formula, symmetry, case, functional, remark, result, measured
FeCa3Ge2O8, No. 15, -, PBE+U, -, maximum spin magnetic moment on a single atom 3.740 μ_B, -
Sn2Cu5Ag, No. 6, "+3% biaxial strain in (100), no Poisson relaxation", optB88-vdW, -, DOS within ~0.4 eV of EF 0.267 states/eV per atom, -
B2AsSb, R3m, -1% uniaxial strain along [0001], HSEsol, -, calculated minimum direct band gap 2.197 eV, -
V4CP2, No. 189, under uniaxial strain of -3% in the [11-20] direction, DFT-PBE, -, average lateral strain 0.883 %, -
Sn2Ge2SeTe3, No. 6, under uniaxial strain of -1.5% in the [100] direction, rSCAN, -, calculated energy gap 0.25 eV, -
ZnCdO2, No. 156, -, DFT (LDA), -, lowest zone-center optical phonon frequency (negative if imaginary) 60.94 cm-1, -
CrWTaC, No. 164, "P-3m1 ordering, 17% unlike pairs", DFT (LDA), -, DOS within ~0.4 eV of EF 0.789 states/eV per atom; configurational energy relative to the ordered P-3m1 structure containing 0% unlike pairs -5.328 meV/atom, -
NbReS4, -, "sheet, +1.6% biaxial strain in its plane", DFT (LDA), -, conduction band minimum below the vacuum level 4.98 eV, -
RbCl, Pm-3m, "+3% biaxial strain in the (111) plane, other dimensions held", DFT-PBE, -, lowest zone-center optical phonon frequency (negative if imaginary) 60.07 cm-1; one-third of the trace of the high-frequency dielectric tensor 2.512; directionally averaged long-wavelength refractive index 1.585; ne − no 0.003, "unstrained RbCl (phase not stated): electronic permittivity 2.19 (4 K); unstrained RbCl (β, Fm-3m): refractive index 1.493 (at 589 nm)"
NbTiC2, No. 123, (001) plane strained biaxially by +1.5%, DFT-PBEsol, -, (001) out-of-plane strain -0.602 %, -
In2BiLaO6, No. 155, -, MACE-MPA-0 (machine-learned potential), -, lowest zone-center optical phonon frequency (negative if imaginary) -144.6 cm-1, -
Co3Al, P-3m1, -, DFT-PBE, -, lattice constant a 2.593 Å; c-axis length 7.939 Å; mass density 7.322 g cm⁻³; average distance from each atom to its closest neighbor 2.474 Å, -
SnGe3S4, No. 6, -, HSE03, -, calculated energy gap 1.33 eV, "Ge0.75Sn0.25S (Pnma): band gap 1.4 eV (nanostructure, diffuse reflectance)"
ZrHfO4, No. 166, -, rSCAN, -, atomic volume 10.8 Å3/atom, -
hexagonal ZnTe, No. 186, "+3% biaxial strain in (0001), no Poisson relaxation", DFT-PBEsol, -, lowest zone-center optical phonon frequency (negative if imaginary) 40.84 cm-1, -
TiGeSi, Fdd2, +0.8% biaxial strain in the (001) plane, DFT-PBE, -, atomic volume 15.4 Å3/atom, -
Si2GeSn, No. 187, -, DFT (LDA), -, atomic volume 23.4 Å3/atom, -
SnSiO4, Cmmm, -, rigid-ion Morse (force field), -, bulk modulus K 259 GPa, -
BaSr2Ti3O9, Cmmm, -, DFT-r2SCAN, -, effective mass of electrons 0.62 m_0, -
RhMnSr3O6, No. 15, -, DFT-r2SCAN, -, maximum spin magnetic moment on a single atom 3.780 μ_B, -
In2TeS, No. 69, pressure: 1 GPa, DFT-PBEsol, -, atomic volume 26.9 Å3/atom, -
Al2Au2Th, No. 129, (110) plane strained biaxially by +1.5%, DFT-r2SCAN, -, lowest zone-center optical phonon frequency (negative if imaginary) 52.72 cm-1, -
Sb4S3Te3, C2/m, -1.5% biaxial strain in the (100) plane, PBE+D3(BJ), -, strain-induced change in total energy 3.206 meV/atom; direction-averaged in-plane stress σip (positive for tension) -1.211 GPa, -
hexagonal La2O3, P-3m1, -, HSE06@PBE, -, calculated minimum direct band gap 5.815 eV, "La2O3 (C-form, Ia-3): optical gap 5.6 eV (film, onset of strong absorption, UV absorption edge)"
SnMo6S8 Chevrel phase, -, "+1.6% [0001] uniaxial strain, lateral dimensions fixed", DFT-PBEsol, doubtful, DOS within ~0.4 eV of EF 0.473 states/eV per atom, -
Ge4SnSiN8, R3m, +1% biaxial strain in the (0001) plane, PW91, doubtful: the result may have an error that comes from the set-up or the analysis, effective mass of electrons 0.30 m_0, -
Sn, Pm-3m, -, DFT-PBEsol, -, atomic volume 27.9 Å3/atom, "Sn (I41/amd): volume 27.06 Å³/atom (298 K, diffraction)"
Mo2SSe2Te, No. 156, pressure: 2 GPa, PBE+D3(BJ), -, lattice constant a 3.274 Å; c-axis length 12.56 Å; mass density 7.259 g cm⁻³; average distance from each atom to its closest neighbor 2.513 Å; min. Te–1NN distance 2.690 Å; first-shell Te bond distance (max.) 2.690 Å, -
zinc-blende ZnS, F-43m, -, DFT-PBE, -, calculated minimum direct band gap 2.251 eV, band gap 3.7 eV (zinc blende)
FeMn, No. 221, "+3% [111] uniaxial strain, lateral dimensions fixed", DFT-PBEsol, -, "DOS within ~0.2 eV of EF 1.159 states/eV per atom; Fermi-surface average of vF 3.075 10⁵ m/s; degree of spin polarisation around EF 48.35 %; maximum spin magnetic moment on a single atom 1.683 μ_B; strain-induced change in total energy 12.96 meV/atom; σ (uniaxial, tension positive) 12.70 GPa", -
tetragonal ZrO2, -, shear strain of +3.38% between the [110] and [001] directions, GLLB-SC, -, calculated energy gap 7.21 eV, "unstrained ZrO2 (tetragonal, P42/nmc): band gap 5.8 eV"
Sn3BaO4, -, "freestanding sheet, fixed PbSn3O4 cell", DFT-PBEsol, doubtful, conduction band minimum below the vacuum level 3.70 eV, -